First-principles data

We ran r2SCAN+U ΔSCF on AlSrSiN3 in Pmc21 and found that its Stokes shift of Ce³⁺ is 0.42 eV. When NiHo2Si3(110) in Fmmm (spin polarisation off) is calculated with r²SCAN, the work function is 3.97 eV. When GaZn3AgS5(101) in C2221 is calculated with r²SCAN, the surface energy is 0.48 J/m2. When Rh3ErGe7 in R-3c is calculated with r²SCAN (remark: 4f moments left out), the net magnetic moment is 0.00 μB/atom. When Zn2AuMg(112) in I4/mmm is calculated with r²SCAN (remark: on (112), C next to Mg, H to Mg and Zn), the barrier to splitting adsorbed CH4 in r2SCAN is 1.95 eV, the barrier to splitting gaseous CH4 in r2SCAN is 1.878 eV and the transition-state energy for splitting CH4 in r2SCAN is 1.88 eV. We ran r2SCAN with independent particles and HSE06's gap, where absorption reaches 1 per μm on Ca4NCl5 in C2/m (gap: HSE06, wavelength: 589, thickness: 500) (remark: by direct transitions alone, 0.06 eV above the indirect gap) and found that its photon energy at which absorption reaches 1 per μm is 3.92 eV. We ran r²SCAN on Ni3Sn-type lanthanum trialuminide in P63/mmc and found that its energy of the cheapest swap of two unlike atoms is 3.78 eV. We ran r2SCAN+rVV10 on YbCu in Pnma and found that its shear modulus is 25 GPa and its Young's modulus is 66 GPa. We ran r²SCAN on Ba2Ge2Se5 in Pnma and found that its formation energy is -1.31 eV/atom. When post-perovskite MgGeO3 in Cmcm is calculated with an optimally tuned hybrid with spin-orbit coupling, the theoretical band gap is 5.66 eV. When MgGeO3 (Pbca) is measured, the optical gap is 5.68 eV (polycrystal, 295 K, diffuse reflectance). We ran r²SCAN on the (111) surface of HfO2 in Pbcn and found that its ionization energy is 7.00 eV. When Nb36PbSr5O96 in Pm is calculated with r²SCAN, the formation energy is -2.94 eV/atom.